Formula & Space group & Case & Theory & Remark & Result & experiment \\
\hline
tetragonal PbZnAs$_2$ & I$\bar{4}$2d & - & DFT (PBEsol) & - & elastic stiffness constant C$_{33}$ 79.79 GPa; elastic stiffness constant C$_{44}$ 34.56 GPa; Poisson's ratio (Hill) 0.297; longitudinal wave velocity of the polycrystalline aggregate 3.663 km/s; isotropic aggregate V$_S$ 1.969 km/s; Debye temperature (elastic) 220.1 K & - \\
rhombohedral ScSb$_2$InO$_6$ & R3 & - & DFT (r2SCAN) & doubtful & elastic stiffness constant C$_{33}$ 101.7 GPa; elastic stiffness constant C$_{44}$ 21.22 GPa; Γ-point frequency of the computational cell's topmost phonon branch 728.1 cm-1; Poisson's ratio (Hill) 0.339; longitudinal wave velocity of the polycrystalline aggregate 4.856 km/s; isotropic aggregate V$_S$ 2.397 km/s & - \\
tetragonal NiLuSiN & P4/nmm & - & DFT (r2SCAN) & - & elastic stiffness constant C$_{33}$ 348.1 GPa; elastic stiffness constant C$_{44}$ 106.2 GPa; Poisson's ratio (Hill) 0.287; longitudinal wave velocity of the polycrystalline aggregate 5.652 km/s; isotropic aggregate V$_S$ 3.088 km/s; Debye temperature (elastic) 436.3 K & - \\
Zr4AgZn & P4/mmm & - & DFT (PBEsol) & - & elastic stiffness constant C$_{33}$ 127.6 GPa; elastic stiffness constant C$_{44}$ 70.18 GPa; Drude plasma energy ħω_p averaged over directions 3.588 eV; ħω_p,ab 3.753 eV; intraband plasma frequency ω$_p$ (E ∥ c) 3.235 eV; ⟨ρλ⟩ (orientational average) 14.02 10⁻¹⁶ Ω m² & - \\
BeCN2 & I-4m2 & - & optB86b-vdW & - & elastic stiffness constant C$_{33}$ 463.3 GPa; elastic stiffness constant C$_{44}$ 7.25 GPa; Poisson's ratio (Hill) 0.369 & - \\
CaYAu2Ge2 & P-3m1, No. 164 & - & HSEsol & - & elastic stiffness constant C$_{33}$ 76.68 GPa; elastic stiffness constant C$_{44}$ 41.74 GPa; Poisson's ratio (Hill) 0.262; longitudinal wave velocity of the polycrystalline aggregate 3.955 km/s; isotropic aggregate V$_S$ 2.248 km/s; Debye temperature (elastic) 269.6 K & - \\
tetragonal Cu$_2$STe & I$\bar{4}$2d & - & DFT (PBEsol) & - & elastic stiffness constant C$_{33}$ 89.54 GPa; elastic stiffness constant C$_{44}$ 13.76 GPa; Poisson's ratio (Hill) 0.453 & - \\
tetragonal Ga$_3$MgSr & I$\bar{4}$m2 & - & HSE12 & - & elastic stiffness constant C$_{33}$ 111.5 GPa; elastic stiffness constant C$_{44}$ 48.07 GPa; Poisson's ratio (Hill) 0.180; longitudinal wave velocity of the polycrystalline aggregate 4.672 km/s; isotropic aggregate V$_S$ 2.919 km/s; Debye temperature (elastic) 340.6 K & - \\
tetragonal InZn$_2$Hf$_3$ & P4/mmm & - & DFT (PBEsol) & - & elastic stiffness constant C$_{33}$ 156.6 GPa; elastic stiffness constant C$_{44}$ 78.66 GPa; Drude plasma energy ħω_p averaged over directions 4.373 eV; ħω_p,ab 4.813 eV; intraband plasma frequency ω$_p$ (E ∥ c) 3.322 eV; ⟨ρλ⟩ (orientational average) 11.92 10⁻¹⁶ Ω m² & - \\
hexagonal In$_3$Zr$_4$ & P6/mmm & - & DFT (r2SCAN) & - & elastic stiffness constant C$_{33}$ 211.3 GPa; elastic stiffness constant C$_{44}$ 70.33 GPa; Poisson's ratio (Hill) 0.208; longitudinal wave velocity of the polycrystalline aggregate 5.212 km/s; isotropic aggregate V$_S$ 3.164 km/s; Debye temperature (elastic) 370.4 K & - \\
LaRh2Si2P & I4/mmm & - & DFT (PBEsol) & - & elastic stiffness constant C$_{33}$ 180.7 GPa; elastic stiffness constant C$_{44}$ 7.42 GPa; Poisson's ratio (Hill) 0.386 & - \\
tetragonal ZnNiTi$_4$ & P4/mmm & - & DFT (PBEsol) & - & elastic stiffness constant C$_{33}$ 151.2 GPa; elastic stiffness constant C$_{44}$ 88.18 GPa; Drude plasma energy ħω_p averaged over directions 3.292 eV; ħω_p,ab 3.626 eV; intraband plasma frequency ω$_p$ (E ∥ c) 2.494 eV; ⟨ρλ⟩ (orientational average) 13.84 10⁻¹⁶ Ω m² & - \\
rhombohedral SrK$_2$GeCl$_6$ & R3 & - & DFT (PBEsol) & - & elastic stiffness constant C$_{33}$ 26.04 GPa; elastic stiffness constant C$_{44}$ 11.22 GPa; Poisson's ratio (Hill) 0.347; longitudinal wave velocity of the polycrystalline aggregate 3.797 km/s; isotropic aggregate V$_S$ 1.837 km/s; Debye temperature (elastic) 198.2 K & - \\
rhombohedral InKCl$_3$ & R3 & - & DFT (PBEsol) & - & elastic stiffness constant C$_{33}$ 18.76 GPa; elastic stiffness constant C$_{44}$ 8.98 GPa; Poisson's ratio (Hill) 0.356; longitudinal wave velocity of the polycrystalline aggregate 3.103 km/s; isotropic aggregate V$_S$ 1.468 km/s; Debye temperature (elastic) 156.9 K & - \\
rhombohedral CuBa$_2$O$_2$I & R$\bar{3}$m & - & DFT (PBEsol) & - & elastic stiffness constant C$_{33}$ 66.46 GPa; elastic stiffness constant C$_{44}$ 13.74 GPa; Poisson's ratio (Hill) 0.349; longitudinal wave velocity of the polycrystalline aggregate 3.511 km/s; isotropic aggregate V$_S$ 1.692 km/s; Debye temperature (elastic) 189.2 K & - \\
trigonal MoNbSSe$_3$ & P3m1 & - & rVV10 & - & elastic stiffness constant C$_{33}$ 56.64 GPa; elastic stiffness constant C$_{44}$ 8.63 GPa; Poisson's ratio (Hill) 0.283 & - \\
tetragonal Mo$_5$ZrC$_6$ & P4/mmm & - & DFT (PBEsol) & - & elastic stiffness constant C$_{33}$ 715.4 GPa; elastic stiffness constant C$_{44}$ 126.0 GPa; Poisson's ratio (Hill) 0.276; longitudinal wave velocity of the polycrystalline aggregate 8.176 km/s; isotropic aggregate V$_S$ 4.548 km/s; Debye temperature (elastic) 688.1 K & - \\
LaZnGa & P4/nmm & - & DFT (PBEsol) & - & elastic stiffness constant C$_{33}$ 92.51 GPa; elastic stiffness constant C$_{44}$ 25.69 GPa; Drude plasma energy ħω_p averaged over directions 3.299 eV; ħω_p,ab 3.804 eV; intraband plasma frequency ω$_p$ (E ∥ c) 1.925 eV; ⟨ρλ⟩ (orientational average) 19.64 10⁻¹⁶ Ω m² & - \\
HfZrRh6 & P4/mmm & - & DFT (PBEsol) & - & elastic stiffness constant C$_{33}$ 351.2 GPa; elastic stiffness constant C$_{44}$ 164.8 GPa; Poisson's ratio (Hill) 0.279; longitudinal wave velocity of the polycrystalline aggregate 5.752 km/s; isotropic aggregate V$_S$ 3.187 km/s; Debye temperature (elastic) 430.3 K & - \\
tetragonal Zn$_2$Pt$_4$La & I4/mmm & - & DFT (PBEsol) & - & elastic stiffness constant C$_{33}$ 257.0 GPa; elastic stiffness constant C$_{44}$ 27.89 GPa; Poisson's ratio (Hill) 0.408; longitudinal wave velocity of the polycrystalline aggregate 3.731 km/s; isotropic aggregate V$_S$ 1.473 km/s; Debye temperature (elastic) 193.3 K & - \\
tetragonal V$_4$Ti$_4$C$_3$N & I4mm & - & DFT (PBEsol) & - & elastic stiffness constant C$_{33}$ 374.2 GPa; elastic stiffness constant C$_{44}$ 131.9 GPa; Poisson's ratio (Hill) 0.254; longitudinal wave velocity of the polycrystalline aggregate 8.566 km/s; isotropic aggregate V$_S$ 4.918 km/s; Debye temperature (elastic) 726.9 K & - \\
rhombohedral AgSiSb & R3m & - & DFT (PBEsol) & - & elastic stiffness constant C$_{33}$ 196.5 GPa; elastic stiffness constant C$_{44}$ 4.68 GPa; Poisson's ratio (Hill) 0.335 & - \\
tetragonal BeBa$_3$N$_2$O & P4/mmm & - & hybrid DFT (HSE06) & - & elastic stiffness constant C$_{33}$ 142.1 GPa; elastic stiffness constant C$_{44}$ 5.93 GPa; Poisson's ratio (Hill) 0.373 & - \\
tetragonal AuCs$_5$O$_2$Se & P4/mmm & - & DFT (PBEsol) & - & elastic stiffness constant C$_{33}$ 52.66 GPa; elastic stiffness constant C$_{44}$ 5.09 GPa; Poisson's ratio (Hill) 0.332; longitudinal wave velocity of the polycrystalline aggregate 2.577 km/s; isotropic aggregate V$_S$ 1.292 km/s; Debye temperature (elastic) 130.3 K & - \\
tetragonal Au$_2$RhY & P4/mmm & - & DFT (PBEsol) & - & elastic stiffness constant C$_{33}$ 209.5 GPa; elastic stiffness constant C$_{44}$ 82.88 GPa; Poisson's ratio (Hill) 0.349; longitudinal wave velocity of the polycrystalline aggregate 3.996 km/s; isotropic aggregate V$_S$ 1.926 km/s; Debye temperature (elastic) 247.8 K & - \\
trigonal RuV$_2$ & P$\bar{3}$m1 & - & DFT (PBEsol) & - & elastic stiffness constant C$_{33}$ 383.3 GPa; elastic stiffness constant C$_{44}$ 137.5 GPa; Drude plasma energy ħω_p averaged over directions 4.875 eV; ħω_p,ab 4.717 eV; intraband plasma frequency ω$_p$ (E ∥ c) 5.177 eV; ⟨ρλ⟩ (orientational average) 10.69 10⁻¹⁶ Ω m² & - \\
hexagonal In$_2$PtRhTi$_2$ & P$\bar{6}$m2 & - & DFT (PBEsol) & - & elastic stiffness constant C$_{33}$ 282.9 GPa; elastic stiffness constant C$_{44}$ 21.77 GPa; Poisson's ratio (Hill) 0.377; longitudinal wave velocity of the polycrystalline aggregate 4.566 km/s; isotropic aggregate V$_S$ 2.028 km/s; Debye temperature (elastic) 267.2 K & - \\
tetragonal GaAg$_2$Ti$_3$ & P4/mmm & - & DFT (PBEsol) & - & elastic stiffness constant C$_{33}$ 191.7 GPa; elastic stiffness constant C$_{44}$ 87.20 GPa; Drude plasma energy ħω_p averaged over directions 4.733 eV; ħω_p,ab 5.525 eV; ⟨ρλ⟩ (orientational average) 8.172 10⁻¹⁶ Ω m²; bulk resistivity × MFP, basal plane 5.978 10⁻¹⁶ Ω m² & - \\
tetragonal AgY$_2$O$_2$ & I4/mmm & - & hybrid DFT (HSE06) & - & elastic stiffness constant C$_{33}$ 121.5 GPa; elastic stiffness constant C$_{44}$ 20.31 GPa; Poisson's ratio (Hill) 0.294; longitudinal wave velocity of the polycrystalline aggregate 4.750 km/s; isotropic aggregate V$_S$ 2.567 km/s; Debye temperature (elastic) 323.5 K & - \\
wurtzite CdSe & P63mc & at 6 GPa & DFT (PBEsol) & - & elastic stiffness constant C$_{33}$ 106.5 GPa; elastic stiffness constant C$_{44}$ 8.69 GPa; Poisson's ratio (Hill) 0.445; longitudinal wave velocity of the polycrystalline aggregate 3.843 km/s; isotropic aggregate V$_S$ 1.207 km/s; Debye temperature (elastic) 138.6 K & CdSe (P63mc) at ambient pressure: C44 = 13.2 GPa, Poisson's ratio = 0.37, longitudinal speed of sound = 3.57 km/s (single crystal, low temperature, resonant Brillouin scattering), transverse speed of sound = 1.622 km/s (polycrystal, 295 K, ultrasonic pulse-echo), Debye temperature = 181 K; CdSe (hexagonal, class 6mm, P63mc) at ambient pressure: C33 = 83.66 GPa \\
HfZr3Se6Te2 & P3m1 & - & rVV10 & - & elastic stiffness constant C$_{33}$ 43.79 GPa; elastic stiffness constant C$_{44}$ 11.32 GPa; Poisson's ratio (Hill) 0.242 & - \\
trigonal MoSiC$_2$ & P3m1 & - & DFT (PBEsol) & - & elastic stiffness constant C$_{33}$ 477.3 GPa; elastic stiffness constant C$_{44}$ 61.53 GPa; Poisson's ratio (Hill) 0.336; longitudinal wave velocity of the polycrystalline aggregate 7.962 km/s; isotropic aggregate V$_S$ 3.959 km/s; Debye temperature (elastic) 588.5 K & - \\